DFT-r2SCAN predicts that Y2BiInO7 (P-1) has a magnetic moment of 0.00 μB/atom. r2SCAN+rVV10 predicts that BeAu2O4 (I4_1/a) has a volume of 11.5 Å³/atom. DFT-PBEsol predicts that a (01-12)-oriented surface of Cu2Ga (R3m) has a surface energy of 1.37 J/m2. the Hubbard-I limit (on PBEsol, with multiplets scaled to measurement) gives CeMnGe (P4/nmm) a f ion's valence in the Hubbard-I limit of 3 and an energy to bring an electron from the filled bands into the f shell, in the Hubbard-I limit of 3.7 eV. r2SCAN+U predicts that a (01-13)-oriented surface of CaLa3Al6Th2O18 (P321) has a surface energy of 1.30 J/m2. DFT-r2SCAN gives a (110)-oriented surface of Pt7Ge (I4mm) a surface energy of 1.35 J/m2. r2SCAN+rVV10 gives Na2MnTeO6 (P-31c) a density of 4.60 g/cm³, an energy above competing phases of -63 meV/atom and a cohesive energy of 4.34 eV/atom. r2SCAN+rVV10 predicts that Ag (Im-3m) has a formation energy of 0.04 eV/atom.